zinc tantalum oxide (ZnTa₂O₆) [C2/m, monoclinic] by RS-DDH => theoretical direct band gap 6.296 eV; vs experiment: ZnTa2O6 (Pbcn): band gap = 4.36 eV
CoPb2 [I4/mcm] by DFT (PBEsol) => softest optical mode frequency at q = 0 (negative if unstable) 65.79 cm^-1
lead tin sulfide (Pb₇SnS₈) [P4/mmm, tetragonal] by PET-OMat-S (machine-learned potential) => E_f -0.54 eV per atom
MoIrGe [F-43m] by HISS+SOC => theoretical electronic band gap 0.00 eV
Cu₂GeTe₃ [Imm2, orthorhombic] by DFT (PBEsol) (remark: without LO-TO splitting) => maximum zone-center phonon frequency (no LO-TO splitting) 218 cm^-1
ε-InSe [P-6m2] by vdW-DF3-opt2 (remark: without LO-TO splitting) => maximum zone-center phonon frequency (no LO-TO splitting) 219 cm^-1; vs experiment: highest zone-centre phonon = 226 cm⁻¹ (Raman scattering)
rhombohedral LaGaO3 [R-3c] by r2SCAN meta-GGA => softest optical mode frequency at q = 0 (negative if unstable) 36.37 cm^-1, mean electronic dielectric constant ε∞ 4.647, static refractive index n(0) averaged over directions 2.156, refractive index difference ne − no -0.052
cubic perovskite SrFeO3 [Pm-3m], +3% uniaxial strain along [001] by r²SCAN+SOC => mean density of states in a window of roughly ±0.2 eV centred on EF 0.164 states/eV per atom, largest atomic spin magnetic moment 3.374 μ_B, magnitude of the largest atomic orbital magnetic moment 0.011 μ_B; vs experiment: unstrained SrFeO3 (cubic perovskite, Pm-3m): ordered moment = 2.7 μB (for Fe, spiral order, near-stoichiometric oxygen)
FeCo2Sb [I4/mmm] by SevenNet-l3i5 (machine-learned potential) => cell volume per atom 13.3 Å³ per atom
Heusler TiCu₂Al by EAM (force field) (remark: without LO-TO splitting) => maximum zone-center phonon frequency (no LO-TO splitting) 244 cm^-1
omega-phase Nb, uniaxial strain ε = -1.5% along [11̄00] by PET-OMAD-S (machine-learned potential) => strain energy per atom 1.582 meV per atom, uniaxial stress (tension positive) -1.902 GPa
Ca-Cu-In compound CaCu₄In [F4̄3m, cubic], uniaxial strain ε = +1.5% along [001] by v2-sregTM => mean density of states in a window of roughly ±0.2 eV centred on EF 0.470 states/eV per atom
3R-WS₂ [R3m, rhombohedral], at p = 1 GPa by GFN1-xTB (tight binding) (remark: doubtful: it relaxed to a cell whose proportions differ from the given one's by over 8%) => theoretical electronic band gap 1.76 eV; vs experiment: WS2 (3R, R3m) at ambient pressure: optical gap = 2.07 eV
barium lithium gold oxide (Ba₂LiAuO₄) [P4/mmm, tetragonal] by HSE06 hybrid DFT (remark: without LO-TO splitting) => maximum zone-center phonon frequency (no LO-TO splitting) 600 cm^-1
In₅AlP₄Sb₂ [P3m1, trigonal], uniaxial strain ε = -1.5% along [11̄00] by DFT (PBEsol) (remark: without LO-TO splitting) => maximum zone-center phonon frequency (no LO-TO splitting) 406 cm^-1
Al₃NP₂ [Imm2, orthorhombic], at p = 10 GPa by HSE06 hybrid DFT => theoretical electronic band gap 0.76 eV